{"compound": "rhombohedral GaInO3", "space_group": "R3", "method": "DFT (PBEsol)", "unit-cell edge length a [Å]": 5.346, "unit-cell edge length c [Å]": 14.02, "ρ_calc [g/cm^3]": 6.675, "mean NN distance [Å]": 2.002, "average distance between In and its 6 nearest neighbours [Å]": 2.197}
{"compound": "GaAl2PAs2", "space_group": "Pm", "method": "DFT (PBE)", "unit-cell edge length a [Å]": 6.933, "cell parameter along the b axis [Å]": 4.002, "unit-cell edge length c [Å]": 9.796}
{"compound": "MnP-type platinum monosilicide", "method": "DFT (PBE)", "unit-cell edge length a [Å]": 5.661, "cell parameter along the b axis [Å]": 3.625, "unit-cell edge length c [Å]": 5.998, "measured": "a = 5.93 Å (oP8, on the paper's own axes)"}
{"compound": "rhombohedral Sn9Si", "space_group": "R3m", "method": "DFT (PBEsol)", "unit-cell edge length a [Å]": 4.547, "unit-cell edge length c [Å]": 55.79}
{"compound": "monoclinic SnGeSiN4", "space_group": "Pm", "system": "substitutional Ga on the Ge site (Ga_{Ge}) (site 1 of 2), substituted fraction x = 1/4", "method": "DFT (PBE)", "unit-cell edge length a [Å]": 8.241, "cell parameter along the b axis [Å]": 3.152, "unit-cell edge length c [Å]": 8.315, "average of the 4 shortest interatomic distances from the doping site [Å]": 1.907, "relative change in volume per atom [%]": 0.993}
{"compound": "B2 AlRu", "space_group": "Pm-3m", "method": "DFT (PBE)", "unit-cell edge length a [Å]": 3.004, "ρ_calc [g/cm^3]": 7.844, "mean NN distance [Å]": 2.602, "average distance between Ru and its 8 nearest neighbours [Å]": 2.602, "measured": "a = 2.992 Å (diffraction), density 7.87 g/cm³ (CsCl type (B2), theoretical density)"}
{"compound": "Ni6InAs", "space_group": "P4/mmm", "method": "DFT (PBEsol)", "unit-cell edge length a [Å]": 3.613, "unit-cell edge length c [Å]": 7.195}
{"compound": "GeSb2Se2Te2", "space_group": "R3m", "method": "rev-vdW-DF2", "unit-cell edge length a [Å]": 4.169, "unit-cell edge length c [Å]": 38.62, "ρ_calc [g/cm^3]": 6.251, "mean NN distance [Å]": 2.904, "average interlayer spacing [Å]": 12.87}